Simulation summary

With HSE, we obtain for Al$_4$AsN$_2$P (I$\bar{4}$2m, No. 121) (remark: without LO-TO splitting) a top optical phonon of 551 cm-1.
With v2-sregTM, we obtain for AgLi$_2$O$_4$P (I$\bar{4}$2m, No. 121) a computed smallest direct gap of 3.288 eV.
With GGA-PBEsol, we obtain for Ag$_5$Zr (P$\bar{6}$2m, No. 189) (remark: without LO-TO splitting) a top optical phonon of 185 cm-1.
With PET-MAD-S 1.6 (machine-learned potential), we obtain for CaNPt (P4$_2$/mmc, No. 131) an energy of formation of -0.79 eV/atom.
With r2SCAN+rVV10, we obtain for BiSbSe$_2$Te (Cm, No. 8) a mean electron mass of 0.16 m_e.
With r²SCAN, we obtain for F$_6$LiOs (R$\bar{3}$, No. 148) (remark: without LO-TO splitting) a top optical phonon of 690 cm-1.
With MACE-MPA-0 (machine-learned potential), we obtain for Zr3Ni (P4/mmm) a volume of 19.8 Å³/atom.
Calculations on NbO$_4$Sb (I4$_1$/a, No. 88) with r²SCAN yield a density of 6.080 g/cm³, a mean distance to the nearest neighbour of 1.960 Å, a lattice constant a of 5.241 Å, a lattice constant c of 11.08 Å and a mean distance from the Sb site to its 8 nearest neighbours of 2.386 Å. Measurements on NbO4Sb (stibiocolumbite, Pna21) find a density of 5.68 g/cm³ (calculated from unit cell, X-ray).
With r²SCAN, we obtain for BeCu$_2$S$_3$SeSn (P1, No. 1) a hole mass (harmonic mean over directions) of 0.412 m_e, a highest zone-centre vibration of the computed cell of 502.2 cm⁻¹ and an energy of mixing from BeCu2SnSe4 and BeCu2SnS4 in the I-4 structure of 4.323 meV/atom.
With r²SCAN, we obtain for In$_2$Rh (Cmc2$_1$, No. 36) a lowest optical phonon at the zone centre (negative if imaginary) of 32.05 cm⁻¹.
With PET-OMAD-S+D3(BJ) (machine-learned potential), we obtain for AuCuI$_2$ (P$\bar{4}$m2, No. 115) a volume of 28.2 Å³/atom.
With DD-RSH-CAM, we obtain for CuGeS$_4$Tl (I$\bar{4}$, No. 82) (with the lattice vectors of CuInGeS$_4$) a computed band gap of 1.85 eV.
With GGA-PBEsol, we obtain for Pt2Pd2Cd (Immm) a density of states within about 0.2 eV of the Fermi level of 1.122 states/eV per atom, a shear modulus (Hill average) of 61.69 GPa, a Young's modulus (Hill average) of 168.1 GPa, a Poisson's ratio (Hill average) of 0.363, a longitudinal speed of sound in a polycrystal of 4.315 km/s and a transverse speed of sound in a polycrystal of 2.002 km/s.
Calculations on F$_4$HLi$_5$ (R$\bar{3}$m, No. 166) ((0001) biaxial strain, ε = +3%) with DFT-LDA yield a computed smallest direct gap of 5.439 eV.
Calculations on Nb2GaP (R-3m) with GGA-PBEsol yield a lowest optical phonon at the zone centre (negative if imaginary) of 166.1 cm⁻¹.
With PET-OMAD-S+D3(BJ) (machine-learned potential), we obtain for Ga2TeSe (P-6m2) (-1.2% uniaxial strain along [11-20]) an energy relative to the unstrained cell of 0.873 meV/atom and a uniaxial stress, positive in tension of -0.930 GPa.
With optB86b-vdW, we obtain for AlMo$_4$Nb (P$\bar{3}$m1, No. 164) a computed band gap of 0.00 eV.
With HSE, we obtain for chalcopyrite silver indium telluride ((100) biaxial strain, ε = -0.8%) a volume of 34.0 Å³/atom. Experiment gives unstrained AgInTe2 (I-42d) a volume of 33.02 Å³/atom (diffraction).
With r²SCAN, we obtain for Ba2SiS4 (Ama2) an energy of formation of -1.86 eV/atom.
Calculations on CuHgZr$_2$ (P4/mmm, No. 123) with GGA-PBEsol yield a bulk modulus of 119 GPa.
With HISS, we obtain for AsOScZn (R$\bar{3}$m, No. 166) a computed band gap of 1.27 eV.
With rigid-ion Morse (force field), we obtain for magnesium orthotitanate (Pbam, No. 55) a volume of 10.4 Å³/atom.
With SevenNet-l3i5 (machine-learned potential), we obtain for In$_2$Ir$_3$Zr$_2$ (R$\bar{3}$m, No. 166) a bulk modulus of 146 GPa.
With r²SCAN, we obtain for BrCl$_4$ITl$_2$Zr (Cm, No. 8) a computed band gap of 2.86 eV.